Computed values

Compound & Space group & experiment & Method & Remark & Result \\
\hline
PtSnO$_{4}$ & I4$_{1}$md, no. 109 & - & SevenNet-l3i5 (machine-learned potential) & - & stiffness matrix element C44 72.68 GPa; ν (Hill average) 0.356; polycrystalline longitudinal sound velocity 5.761 km s⁻¹; transverse elastic wave velocity in the polycrystal 2.725 km s⁻¹; θ$_{D}$ from the mean sound velocity 398.5 K \\
K2PtCl6-type rubidium hexachlorotitanate(IV) & - & volume 27.13 Å³/atom (diffraction) & vdW-DF-cx & - & volume per atom 26.8 Å3/atom \\
RbNa$_{2}$PS$_{4}$ & I$\bar{4}$2m, no. 121 & - & HSE06 & - & calculated band gap E$_{g}$ 3.83 eV \\
In$_{2}$NiAgAu$_{2}$ & P$\bar{4}$m2, no. 115 & - & PET-OMat-S (machine-learned potential) & without LO-TO splitting & highest phonon wavenumber at q = 0 (without LO–TO splitting) 161 cm^-1 \\